PET-OMat-S (machine-learned potential) predicts that monoclinic HgCs2Cl4 [P21, #4] (+1.6% biaxial strain in the (010) plane) has a volume of 41.4 Å³/atom. In the lab, unstrained HgCs2Cl4 (Pnma) shows a volume of 35.14 Å³/atom (diffraction).
CHGNet 0.3.0 (machine-learned potential) predicts that hexagonal ordered Ba0.5Sr0.5VO3 [P-6m2, #187] has a bulk modulus of 65 GPa.
PET-OMat-S (machine-learned potential) gives GeSi4C5 [I-4m2] a formation energy of -0.13 eV/atom.
PBE+D3(BJ) gives FeTaP2Cl2 [P-6m2] a magnetic moment of 0.09 μB/atom.
DFT-PBE predicts that NbHfSi2 [Pmmn] has a density of states within about 0.2 eV of the Fermi level of 0.418 states/eV per atom.
PET-OMat-S (machine-learned potential) predicts that trigonal WSiC2 [P3m1, #156] (P3m1 order with 38% unlike pairs) has a shear modulus (Hill average) of 76.12 GPa, a Young's modulus (Hill average) of 204.4 GPa, a highest zone-centre vibration of the computed cell of 807.3 cm⁻¹ and an energy relative to the P63mc order of -27.91 meV/atom.
LAK predicts that orthorhombic Ti2AlAuO6 [Pmm2, #25] has an electron effective mass of 2.78 m_e.
DFT-HSE06 predicts that monoclinic In2GaBN4 [Pm, #6] has a calculated smallest direct gap of 1.442 eV.
RPBE gives tetragonal SnTiSr2O6 [P4mm, #99] (+2.25% biaxial strain in the (001) plane) an electron effective mass of 3.01 m_e.
DFT-PBE gives monoclinic CrWO6 [Pm, #6] an electron effective mass of 1.53 m_e.
DFT-PBEsol gives CaCo2SnO6 [R32] (at 9 GPa) a lattice constant a of 5.214 Å, a lattice constant c of 11.97 Å, a density of 6.588 g/cm³, a mean distance to the nearest neighbour of 1.917 Å, a shortest distance from Sn to its first shell of neighbours of 2.054 Å and a longest distance from Sn to its first shell of neighbours of 2.054 Å.
PET-OMAD-S (machine-learned potential) predicts that fluorite-type Ga2Au has a volume of 18.7 Å³/atom. Experiment gives Ga2Au (Fm-3m) a volume of 18.57 Å³/atom (diffraction).